Simulation summary

HSE06 hybrid DFT run on BeGeN₂ (Pna2₁, No. 33) finished: calculated least direct gap = 5.03 eV [experiment: BeGeN2 (Pmc21): band gap = 4.9 eV (powder, diffuse reflectance)]